First-principles data

orthorhombic BaO₁₂Sr₃Ti₄ in Amm2, no. 38, on the lattice of BaSr3Zr4O12; optB86b-vdW; calculated energy band gap: 1.75 eV; vs measured: Ba0.25Sr0.75TiO3 (alloy, Pm-3m): band gap = 3.4 eV (film, UV-vis spectrophotometry)